According to r2SCAN, the (102) AlSF surface (I4̄m2) has a surface energy of 0.63 J m⁻².
At the phonons alone in r2SCAN, at 300 K level, Li2PdH2 (I4/mmm) shows an electron mean free path λ (300 K) of 38.5 nm.
At the r2SCAN+D4 level, TiTaBi₂ (P4mm) shows a K0 of 48 GPa.
According to HSEsol, SnTe3O8 (Ia-3) has an E_form of -1.22 eV/atom. Experiment gives it a formation enthalpy of -1613.7 kJ/mol (cubic, 296 K, Knudsen effusion mass spectrometry).
According to HSE06, Be₃Zr₂O₇ (P4̄2₁m) has a calculated Eg^dir of 5.42 eV.
At the r2SCAN+U level, NaCr(SeO₃)₂ (P3) shows an atomic volume of 14.7 Å^3/atom.
At the r2SCAN level, the (321) OsIr₂Al₂Ge₅ surface (I4/mmm) shows a surface energy of 1.43 J m⁻².
According to r2SCAN+rVV10, Ga4WO6Se2 (Pm) has a theoretical density of 7.07 g/cm³, an E_hull (compound itself excluded from the hull) of 72 meV atom⁻¹ and an atomization energy per atom of 5.03 eV/atom.
According to r2SCAN+rVV10, Ag₂MgTe₂ (Fdd2) has a theoretical density of 5.98 g/cm³, an E_hull (compound itself excluded from the hull) of 83 meV atom⁻¹ and an atomization energy per atom of 3.01 eV/atom.
At the PBEsol level, Sc₆O₅ (C2/m) shows an E_form of -2.80 eV/atom.
According to r2SCAN+rVV10, ZnIn₂SnN₄ (I4̄) has a total magnetic moment per atom of 0.00 μB per atom.
At the r2SCAN level, Mg₂Cu₃Al₈Ge₂ (I4/mmm) (spin-orbit: if heavy) shows a ρ(300 K) for 8 nm × 8 nm wire (r2SCAN, SOC-corrected where applicable) of 34.8 μΩ·cm.
According to r2SCAN+rVV10, AuHgCd (I4mm) has an atomic volume of 19.9 Å^3/atom.
According to linear response in r2SCAN, TlCu₄TeSe₂ (P4/mmm) has an electron-phonon mass enhancement parameter λ at the r2SCAN level of 0.16.
According to r2SCAN, CsCuTe₂S₂ (P2₁2₁2₁) has a K0 of 14 GPa.
At the HSE06 level, K₃TlZn₂Si₂Te₈ (P222) shows a calculated E_gap of 1.87 eV.
At the r2SCAN level, RbKSnSi3As6 (C2/c) shows a G of 18 GPa and a Young's modulus of 47 GPa.
According to HSE06, La₃Bi₂ThHO₃ (Pmm2) (remark: without spin-orbit coupling) has a calculated E_gap of 0.20 eV.
According to r2SCAN+rVV10, Ba₃CdTe₅ (P6₃/m) has a G of 14 GPa and a Young's modulus of 36 GPa.
According to PBEsol, MnCoB₂ (Pmn2₁) has a theoretical density of 7.21 g/cm³ and a density of states at the Fermi energy of 0.47 per eV per atom.
According to r2SCAN+rVV10, LuSbTe₃ (R3̄m) has a calculated E_gap of 0.33 eV.
At the r2SCAN level, HfSn2O6 (Pnnm) shows a theoretical density of 7.70 g/cm³, an E_hull (compound itself excluded from the hull) of 17 meV atom⁻¹ and an atomization energy per atom of 5.82 eV/atom.
According to r2SCAN+rVV10, γ-glycine (C2H5O2N) (P31) has a total magnetic moment per atom of 0.00 μB per atom.
According to r2SCAN+U, LaGdTi2O7 (P21) has a calculated Eg^dir of 3.40 eV.
At the evGW0 from r2SCAN level, CaMg₂N₂ (P3̄m1) shows a lowest direct quasiparticle bandgap at the evGW₀ level of 3.92 eV. As measured, it has a band gap of 3.25 eV (powder, optical reflectance).
According to HSE06, SiPS (Pbam) has a calculated E_gap of 1.91 eV.
At the HSE06 level, Be₃SeS₂ (Cc) shows a total magnetic moment per atom of 0.00 μB per atom.
At the r2SCAN+rVV10 level, KSbO₂ (C2/c) shows a theoretical density of 4.42 g/cm³, an E_hull (compound itself excluded from the hull) of -36 meV atom⁻¹ and an atomization energy per atom of 4.03 eV/atom.
According to r2SCAN, the (010) ScGe₂ surface (Cmcm) has a surface energy of 1.10 J m⁻².
At the HSE06 level, Ba₂RuC₁₈H₁₈Cl₆ (P1̄) shows a calculated E_gap of 3.26 eV.
At the r2SCAN level, BeSiO₃ (R3̄c) (temperature: 300) shows a lattice thermal conductivity along the most conductive direction at 300 K (BTE, r2SCAN) of 19.97 W/m·K, an isotopically pure average lattice thermal conductivity at 300 K (r2SCAN, BTE) of 17.13 W/m·K, a r2SCAN BTE 4ph share of heat-carrying phonon scattering at T = 300 K of 12.2 %, a cutoff MFP giving half of the total lattice thermal conductivity at 300 K by the BTE with the r2SCAN meta-GGA of 31.0 nm, a κL along a at 300 K (BTE, r2SCAN) of 15.65 W/m·K and a component of the lattice thermal conductivity tensor along b at 300 K (DFT-r2SCAN, BTE) of 15.65 W/m·K.
At the AMSET without the carriers' screening of phonons (r2SCAN's bands fitted to HSE06's, with spin-orbit coupling) level, Mg3Sb2 (I-42d) (temperature: 900, bands: hse06, carriers: holes, doping: 19) shows a hole mobility at 900 K (AMSET) of 13 cm2/V·s, an AMSET-calculated p-type mobility at 900 K along the axis with the second-highest mobility of 13 cm2/V·s, a fraction of hole scattering due to polar phonons in the pure crystal at 900 K of 93 %, an intrinsic hole–polar-phonon scattering rate at 900 K of 178.9 per ps, a hole mobility at p = 10¹⁹ cm⁻³ and 900 K (AMSET) of 12 cm2/V·s and an AMSET electrical conductivity at 900 K for a hole concentration of 10¹⁹ cm⁻³ of 19 S/cm.